formula; symmetry; system; experiment; method; remark; result
L10 CoPt; P4/mmm; -; ordered moment 1.7 μB (for Co, on a powder); WC; -; "density of states within about 0.2 eV of the Fermi level 1.089 states/eV per atom; mean Fermi velocity 3.994 10⁵ m/s; spin polarisation near the Fermi level -60.31 %; largest spin moment on one atom 1.851 μB"
hexagonal close-packed Tc; -; uniaxial strain ε = -1.2% along [1-100]; -; WC+SOC; -; "density of states within about 0.2 eV of the Fermi level 0.955 states/eV per atom; mean Fermi velocity 5.167 10⁵ m/s"
MnGaAlS4; -; two-dimensional structure, ΔL/L0 = +4.5% along the in-plane direction orthogonal to a shortest lattice vector, other dimensions clamped; -; DFT-PBEsol; -; "density of states within about 0.2 eV of the Fermi level 0.239 states/eV per atom; spin polarisation near the Fermi level 21.58 %; largest spin moment on one atom 3.994 μB"
La2RuAlO6; I4/m, tetragonal; -; -; MS2; -; "density of states within about 0.2 eV of the Fermi level 0.343 states/eV per atom; spin polarisation near the Fermi level -96.78 %; largest spin moment on one atom 0.741 μB"
Mn3RuGe4; R3, rhombohedral; under an applied pressure of 4 GPa; -; DFT-PBE; -; "density of states within about 0.2 eV of the Fermi level 0.531 states/eV per atom; spin polarisation near the Fermi level -22.22 %; largest spin moment on one atom 2.300 μB"
Cd2Bi; P6_3/mmc, hexagonal; -; -; DFT-PBE; -; "density of states within about 0.2 eV of the Fermi level 0.502 states/eV per atom; energy relative to the P6/mmm structure -9.41 meV/atom"
Ag2AuSn; Pmm2, orthorhombic; -; -; DFT-PBE; -; density of states within about 0.2 eV of the Fermi level 0.274 states/eV per atom
TiTaRu2; Fm-3m; -; -; AM05+SOC; doubtful; density of states within about 0.2 eV of the Fermi level 0.842 states/eV per atom
MnFePtNi; P4mm, tetragonal; -2.4% (110) biaxial strain; -; DFT-PBEsol; -; "density of states within about 0.2 eV of the Fermi level 0.838 states/eV per atom; mean Fermi velocity 3.186 10⁵ m/s; spin polarisation near the Fermi level -35.33 %; largest spin moment on one atom 3.365 μB; mean in-plane stress, positive in tension -7.318 GPa"
Ba3CaAs2O; P4/mmm, tetragonal; with the lattice vectors of Ba3CaP2O; -; DFT-PBEsol; -; density of states within about 0.2 eV of the Fermi level 0.232 states/eV per atom
ordered W0.25Mo0.75N; P2/m, monoclinic; uniaxial strain ε = +3% along [010]; -; DFT (r2SCAN); -; density of states within about 0.2 eV of the Fermi level 0.416 states/eV per atom
CuIn; Pm-3m; -; -; DFT-PBE; -; "density of states within about 0.2 eV of the Fermi level 0.396 states/eV per atom; elastic constant C11 65.81 GPa; elastic constant C12 72.54 GPa; elastic constant C44 -3.96 GPa"
Nb4CN2; I4/mmm; -; -; PW91; -; density of states within about 0.2 eV of the Fermi level 0.475 states/eV per atom
CrMoO6; P4/mmm, tetragonal; under an applied pressure of 5 GPa; -; DFT-PBEsol; -; "density of states within about 0.2 eV of the Fermi level 0.444 states/eV per atom; spin polarisation near the Fermi level -13.24 %; largest spin moment on one atom 0.075 μB"
ordered GaP0.5Sb0.5; P3m1, trigonal; with the lattice vectors of In2PSb; -; DFT-PBE; -; density of states within about 0.2 eV of the Fermi level 0.109 states/eV per atom
TaMoS2Se2; P3m1; -; -; DFT (LDA); -; density of states within about 0.2 eV of the Fermi level 0.437 states/eV per atom